r2SCAN+rVV10 run on Ba4ZnGaN4 (116) surface (space group I4_1/amd, tetragonal) finished: surface energy = 0.53 J/m²
r2SCAN+U run on Nb2Mo3O14 (space group P2_1/m, monoclinic) finished: calculated E_g (direct) = 2.29 eV
r2SCAN+rVV10 run on Ba2CaBi2 (space group Cmc2_1, orthorhombic) finished: calculated density = 5.61 g/cm³, decomposition energy (negative if stable) = 1 meV/atom, atomization energy per atom = 3.51 eV/atom
r²SCAN run on NaZn2InTe4 (space group Pmn2_1, orthorhombic) finished: calculated band gap = 1.54 eV
Meep, on r2SCAN+rVV10 with the gap of G₀W₀@r2SCAN run on Cd2SbAs3 (space group C2), gap: G0W0, wavelength: 365, period: 100, width: 30, height: 150 finished: extinction ratio of the wire-grid polariser at a wavelength of 365 nm = 44.9 dB, optical transmission through the wire-grid polarizer (WGP) at 365 nm = 61 %
r²SCAN run on bcc Hf finished: mean atomic volume = 22.2 Å³ per atom; vs measured: Hf (P63/mmc): volume 22.35 Å³/atom (diffraction)
G₀W₀@r2SCAN run on Mg3InAsSe3 (space group R3m), start: r²SCAN, carriers: electrons finished: G0W0 electron effective mass along the lightest direction = 0.11 mₑ, largest principal electron effective mass (G₀W₀) = 0.23 mₑ, assured electron density-of-states effective mass (G0W0) = 0.14 mₑ, electron Fermi-surface complexity factor from one-shot GW = 1, assured electron Fermi-surface complexity factor N_v*K* at the G₀W₀ level = 1
r²SCAN run on Mg6NbO8 (space group P2/c, monoclinic) finished: calculated density = 3.95 g/cm³, atomization energy per atom = 5.53 eV/atom
r²SCAN run on Fe6Ge16Si3 (space group R-3m, rhombohedral) (remark: the magnetic order is undecided) finished: magnetic moment = 0.51 μ_B/atom
r²SCAN run on ScWN3 (space group R3c, rhombohedral) finished: magnetic moment = 0.00 μ_B/atom
r2SCAN with the coupling to phonons run on ZrNb2C3 (space group P6_3/mmc, hexagonal) finished: Sommerfeld coefficient γ (r2SCAN, SOC-corrected where applicable) = 6.49 mJ/(mol K²)
r²SCAN run on ZrWRe2N6 (space group Ama2, orthorhombic) finished: formation energy from the elements = -0.76 eV/atom
Boltzmann equation in r2SCAN run on Th3P4-type Th3As4, temperature: 300 finished: BTE-calculated mean phonon thermal conductivity κ_ph at 300 K using the r²SCAN functional = 3.30 W/mK, minimum principal component of κ_ph(300 K) from the BTE at the r²SCAN level = 3.30 W/mK, highest-to-lowest directional ratio of lattice thermal conductivity κ_l at 300 K obtained by solving the BTE with r2SCAN force constants = 1.00, mean relative phonon linewidth at 300 K (BTE, r2SCAN) = 0.72 %, proportion of κ_L due to wave-like phonon tunnelling at 300 K (Boltzmann equation, r2SCAN) = 3.83 %; vs measured: thermal conductivity 5.44 W/(m K)
Boltzmann equation in r2SCAN run on MgIn2P12N22 (space group Pm, monoclinic), temperature: 300 finished: BTE-calculated mean phonon thermal conductivity κ_ph at 300 K using the r²SCAN functional = 19.37 W/mK, minimum principal component of κ_ph(300 K) from the BTE at the r²SCAN level = 3.66 W/mK, highest-to-lowest directional ratio of lattice thermal conductivity κ_l at 300 K obtained by solving the BTE with r2SCAN force constants = 8.48, mean relative phonon linewidth at 300 K (BTE, r2SCAN) = 0.59 %, proportion of κ_L due to wave-like phonon tunnelling at 300 K (Boltzmann equation, r2SCAN) = 1.53 %
PBEsol run on Hf3BeB5 (10-10) surface (space group P-62m, hexagonal) finished: surface energy = 3.79 J/m²
r²SCAN run on TiNb4MoSn2 (space group Pm, monoclinic) finished: shear elastic modulus = 44 GPa, elastic modulus = 122 GPa
r²SCAN run on LiAgV2Te3 (space group P6_3mc, hexagonal), temperature: 300 finished: relative weight of four-phonon processes in the scattering of heat-conducting phonons at 300 K (r2SCAN Boltzmann transport) = 10.5 %, mean free path above which phonons carry half of the heat at 300 K (Boltzmann transport, r²SCAN) = 31.1 nm
r²SCAN run on Nb6SiSb (space group F4_132, cubic) finished: formation energy from the elements = -0.39 eV/atom
r²SCAN run on Sc6ZrN7 (space group R-3m) finished: bulk modulus = 219 GPa
r²SCAN run on Y2CrO5 (space group Pnma, orthorhombic) finished: calculated density = 4.91 g/cm³, decomposition energy (negative if stable) = 14 meV/atom, atomization energy per atom = 6.51 eV/atom
r²SCAN run on cinnabar CdTe finished: calculated Kane energy at the minimum direct band gap = 4.38 eV
r²SCAN run on ScCoB2 (space group Pnma), spin-orbit: if heavy finished: electrical resistivity due to phonon scattering at 300 K in the direction of highest conductivity (r²SCAN plus any spin-orbit coupling correction) = 41.34 micro-ohm cm, r2SCAN electrical resistivity anisotropy ratio (max/min, including any SOC correction) = 2.09, r2SCAN Ziman electron-phonon resistivity at 77 K, SOC-corrected where applicable = 4.32 micro-ohm cm, phonon-limited TCR at 300 K (r2SCAN, including any SOC correction) = 0.437 % per K, electron mean free time in the Drude model at 300 K = 26.1 fs, intraband plasma energy at the r2SCAN level = 1.82 eV
r²SCAN run on YC (space group I4_1/amd, tetragonal) finished: mean atomic volume = 19.9 Å³ per atom
r²SCAN run on Ti3Si (space group P63/mmc), (0001) surface finished: work function φ = 4.34 eV